Computed values

| Crystal | Symmetry | Case | Theory | Remark | Result | measured |
|---|---|---|---|---|---|---|
| trigonal Te | - | (101̄1) surface plane, thickness t = 14.8 Å | DFT-PBEsol | - | average nearest-neighbor distance 2.808 Å; slab thickness d between the centres of the outermost atoms 15.31 Å; shortest nearest-neighbor distance 2.645 Å | - |
| MoRuGe₂ | P2₁ | (100) surface plane, thickness t = 9.8 Å | DFT-PBE | - | WF 4.38 eV | - |
| TaNbO5 | Pmn21 | - | SevenNet-l3i5 (machine-learned potential) | - | E_form -2.69 eV per atom | - |
| CdHgTe₂ | - | (112̄0)-oriented slab, ~9 Å thick ({110} of the parent cubic lattice) | BLYP | - | ionization potential 4.74 eV | - |
| IrTe₂ | C2/m | - | DFT-PBEsol | - | a-axis length 19.96 Å; lattice constant b 4.021 Å; lattice parameter c 5.290 Å; mass per unit volume 10.50 g cm⁻³; average nearest-neighbor distance 2.625 Å; angle β between the conventional lattice vectors a and c 90.72 degrees | a = 19.945, b = 3.996, c = 5.313 Å (powder XRD, on the paper's own axes); IrTe2 (P-3m1): density 10.3 g/cm³ (X-ray density) |
| Li₃FeF₆ | P3̄1m | - | DFT (LDA) | - | highest spin moment of any atom 4.107 Bohr magnetons | - |
| YScN2 | P4/mmm | (110) surface, 11.7 Å film | DFT-PBE | - | ionization potential 3.17 eV | - |
| Bi₂O₂Se | I4/mmm | - | DFT-PBE | - | theoretical VBM–CBM gap 0.62 eV | - |
| HfTiSi₄ | P2/c | - | PET-OMAD-S (machine-learned potential) | - | average volume per atom 14.8 Å³ per atom | - |
| SrMgCuSb₂ | P3m1 | - | PET-OMAD-S (machine-learned potential) | - | E_form -0.46 eV per atom | - |
| CuAu-type NaBi | - | (110) surface plane, thickness t = 9.6 Å | DFT-r2SCAN | - | theoretical VBM–CBM gap 0.00 eV | bulk NaBi (L1_0, P4/mmm): band gap 0 eV (a metal, no gap) |
| CaCdZn₂O₄ | Amm2 | - | DFT-PBE | doubtful: it includes the strain energy of another functional's geometry | alloy formation enthalpy from the Cmmm parent compounds CdZnO₂ and CaZnO₂ -2.039 meV per atom | - |
| GeSi₂ | P3m1 | (112̄0) surface plane, H-capped slab of thickness 7.8 Å | DFT-r2SCAN | - | ionization potential 4.77 eV | - |
| In₂GaAl₂P₅ | R3m | (112̄0) surface plane, thickness t = 4.0 Å | DFT (LDA) | doubtful: it includes the strain energy of another functional's geometry | surface energy σ 0.73 J m-2 | - |
| SiGe | R3m | neutral germanium vacancy defect (site 1 of 4), 32-atom simulation cell | DFT-PBEsol | - | mean radial displacement of the defect's first coordination shell (positive outward) -0.269 Å; largest displacement magnitude among host-lattice atoms 0.416 Å | - |
| MgSiO3 | C2/m | neutral Mg vacancy, 30-atom cell, from the pure elements | SevenNet-0+D3(BJ) (machine-learned potential) | - | defect formation enthalpy ΔHf 7.80 eV | - |
| Ti2MoN3 | Immm | - | DFT-PBEsol | - | average volume per atom 9.5 Å³ per atom | - |
| CaCuP | P6₃/mmc | (112̄0) surface plane, thickness t = 6.1 Å | DFT-PBE | - | average nearest-neighbor distance 2.473 Å; slab thickness d between the centres of the outermost atoms 4.254 Å; shortest nearest-neighbor distance 2.250 Å | - |
| TaW₂Si₆ | C2/m | (100) surface plane, thickness t = 11.9 Å | DFT-PBEsol | - | surface energy σ 2.58 J m-2 | - |
| Ta3TiC4 | Pm-3m | neutral C vacancy (next to 6 Ta), 32-atom cell | DFT-PBE | - | DOS within ~0.4 eV of EF 0.325 states/eV per atom | - |
| ScInN2 | I41/amd | (001) surface, 9.1 Å film | optB88-vdW | - | E_vac − E_CBM 3.88 eV | - |
| t-HfO₂ | - | (100) surface plane, thickness t = 5.4 Å | WC | doubtful: it includes the strain energy of another functional's geometry | surface energy σ 2.05 J m-2 | - |
| Mg₅ZnO₆ | C2/m | - | PET-OMat-S+D3(BJ) (machine-learned potential) | - | average volume per atom 9.4 Å³ per atom | - |
| Fe | Fm3̄m | (111) surface plane, thickness t = 7.9 Å | WC | doubtful | DOS within ~0.2 eV of EF 2.340 states/eV per atom | - |